Computed values

At the r2SCAN+rVV10 level, NiCl2 [Fd-3m] shows a total magnetic moment per atom of 0.7 μB/atom. At the r2SCAN+rVV10 level, double perovskite Cs2AgScBr6 shows an average volume per atom of 32 A^3/atom. According to r2SCAN+rVV10, KOH·H2O [Pmm2] has a calculated smallest direct gap of 4.42 eV. At the r2SCAN meta-GGA level, ZrGeSi [Fdd2] (without spin polarization) shows a calculated density of 6.13 g/cm^3, a cohesive energy per atom of 5.26 eV per atom and a DOS at the Fermi level of 0.321 per eV per atom. According to r2SCAN meta-GGA, MnRhAs [P-62m] has a G of 53 GPa and a Young's modulus of elasticity of 141 GPa. According to r2SCAN meta-GGA, La2NH3 [R3m] has an average volume per atom of 16 A^3/atom. According to r2SCAN meta-GGA, LiNi2H3 [C2/m] has a ΔHf of -0.2 eV per atom. When Hg2OCl (C2/c) is measured, the volume is 20.19 Å³/atom (diffraction). According to HSE06 hybrid DFT, terlinguaite (Hg2OCl) has an average volume per atom of 21 A^3/atom. According to r2SCAN meta-GGA, CsY3As2S2 [R-3m] has a calculated density of 4.71 g/cm^3, a decomposition energy ΔEd (compound minus competing phases) of 6 meV atom⁻¹ and a cohesive energy per atom of 5.06 eV per atom. According to r2SCAN meta-GGA, LaCeAs [I4/mmm] has a largest atom-resolved magnetic moment of 0.91 μB and a magnitude of the spin polarization at the Fermi level of 14 %. At the r2SCAN meta-GGA level, V2GaB2 [Pmmn] shows an average volume per atom of 10 A^3/atom. At the DFT (PBE) level, La2Ni2SbP [Pmmn] shows a calculated density of 7.01 g/cm^3, a decomposition energy ΔEd (compound minus competing phases) of 13 meV atom⁻¹, a cohesive energy per atom of 5.05 eV per atom and a DOS at the Fermi level of 0.38 per eV per atom. At the DFT (PBE) level, Mg4O(SO4)3 [P-43m] shows a calculated density of 1.37 g/cm^3 and a cohesive energy per atom of 4.75 eV per atom. At the DFT (PBE) level, V5SnC3H [Pmn21] shows a total magnetic moment per atom of 0.0 μB/atom. At the r2SCAN+rVV10 level, RbCa2BrF4 [P4mm] shows an average volume per atom of 19 A^3/atom. At the r2SCAN meta-GGA level, CuBeP [F-43m] shows a r2SCAN-calculated ε_inf of 14.29. At the r2SCAN+rVV10 level, K2Pt3Se4 [Fmmm] shows an average volume per atom of 25 A^3/atom. At the r2SCAN meta-GGA level, LuOF [P4/nmm] shows an average volume per atom of 11 A^3/atom. According to DFT (PBE), ZrBr [C2/m] has a total magnetic moment per atom of 0.0 μB/atom. At the r2SCAN meta-GGA level, LaY2H4 [R-3m] shows a total magnetic moment per atom of 0.1 μB/atom. According to r2SCAN meta-GGA, KBa2Al3Si3 [P-62m] has a total magnetic moment per atom of 0.0 μB/atom. According to DD-r2SCANH with spin-orbit coupling, LiSnF3 [R3m] has a DD-r²SCANH direct–fundamental gap difference Eg,dir − Eg of 0.32 eV. According to r2SCAN meta-GGA, SD-Li2PO2N has a calculated density of 2.64 g/cm^3, a decomposition energy ΔEd (compound minus competing phases) of -7 meV atom⁻¹ and a cohesive energy per atom of 4.89 eV per atom. According to HSEsol, Cs2As3 [Fmmm] has a calculated band-gap energy of 0.9 eV.